Computed values

PET-OMat-S (machine-learned potential) gives V6Ga2C (P4/mmm) a lowest zone-center optical phonon frequency (negative if imaginary) of 158.1 cm⁻¹.
MS2 predicts that B5PAs2Sb2 (Imm2) has a cell volume per atom of 15 Å3/atom.
evGW0@r2SCAN gives GeCl3 (R-3) (at 4 GPa) a calculated smallest direct gap of 6.883 eV and an optical transition energy (median) of 12.20 eV.
GGA-PBEsol predicts that CsCl-type AgLi (keeping the AgZn lattice) (remark: without LO-TO splitting) has a highest-frequency Γ mode without LO–TO splitting of 336 cm⁻¹.
GGA-PBEsol predicts that the potassium ruthenium fluoride KRuF6 (R-3) has a calculated bandgap energy of 1.1 eV.
PET-MAD-S 1.6 (machine-learned potential) gives the sodium aluminum fluoride Na2AlF5 (Immm) a bulk modulus B_0 of 57 GPa.
MACE-MPA-0 (machine-learned potential) gives PuIr3B2 (P6/mmm) a lowest zone-center optical phonon frequency (negative if imaginary) of 72.36 cm⁻¹.
rev-vdW-DF2 gives Ge2Sn2TeSSe2 (Cm) (at 2 gigapascals) a calculated smallest direct gap of 0.355 eV.
GGA-PBEsol gives LaAu (P63/mmc) a formation enthalpy of -0.6 eV atom⁻¹.
GGA-PBEsol gives the Mn-Co-Pt compound Mn3CoPt4 (C2/m) (remark: not the ground state) a calculated bandgap energy of 0.0 eV.
vdW-DF2 gives UO2Br (Cmcm) (ε_[100] = +2.4%, uniaxial) a net magnetization of 0.2 Bohr magnetons per atom.
SCAN predicts that Hf2CrMn (Fm-3m) has a net magnetization of 0.7 Bohr magnetons per atom.
LDA gives CdI2-type ZrTe2 (ε_[11-20] = -2%, uniaxial) a N(E) within ~0.2 eV of E_F of 0.326 states/eV per atom and an average band velocity magnitude at E_F of 4.620 10⁵ m/s.
r2SCAN+rVV10 predicts that the Ta-V-Pd compound TaVPd (P4mm) has a N(E) within ~0.2 eV of E_F of 0.875 states/eV per atom.
GGA-PBEsol gives the Fe-Pt-Ni compound FePtNi3 (Cmcm) a N(E) within ~0.2 eV of E_F of 0.954 states/eV per atom, a spin polarization near E_F of -56.42 % and a maximum atom-resolved spin moment of 2.881 Bohr magnetons.
r²SCAN gives Nb3W4Mo (I4/mmm) (at 5 GPa) an a-axis lattice constant of 4.508 Å, a lattice parameter c of 25.57 Å, a ρ_calc of 14.19 g/cm3, an avg. NN distance r_NN of 2.756 Å, a d_min(Nb–first shell) of 2.746 Å and a longest Nb bond length in the first coordination shell of 2.782 Å.
GGA-PBEsol predicts that the Cr-Mg compound Cr4Mg (I4/m) has a lowest zone-center optical phonon frequency (negative if imaginary) of 180.3 cm⁻¹.
GGA-PBEsol gives the Fe-Pt-Ag compound FePt2Ag (P4/mmm) a N(E) within ~0.2 eV of E_F of 0.649 states/eV per atom, an average band velocity magnitude at E_F of 5.201 10⁵ m/s, a spin polarization near E_F of -31.05 %, a shear modulus (VRH average) of 72.39 GPa, a Young's modulus E in the Hill approximation of 194.1 GPa and an elastic stiffness c11 of 338.9 GPa.
r²SCAN gives the Zr-Mn-Au compound Zr6MnAu (Cmmm) a cell volume per atom of 21 Å3/atom.
HSE predicts that Co2CuAl3 (P4/mmm) (+0.75% biaxial strain in the (100) plane) has a cell volume per atom of 12 Å3/atom.
r2SCAN+rVV10 predicts that the Ta-W-Cr compound Ta5WCr4 (P4/mmm) has a N(E) within ~0.2 eV of E_F of 0.979 states/eV per atom.
As measured, unstrained KTlO (C2/m) has a volume of 23.41 Å³/atom (diffraction). GGA-PBEsol gives the potassium thallium oxide KTlO (C2/m) (ε_[010] = -2.4%, uniaxial) a cell volume per atom of 23 Å3/atom.
SCAN0 predicts that the strontium lead magnesium hydride SrPbMgH6 (P3m1) has a calculated smallest direct gap of 3.950 eV and an optical transition energy (median) of 6.250 eV.
HSE06+D3 gives HfBr2Cl (Amm2) a cell volume per atom of 31 Å3/atom.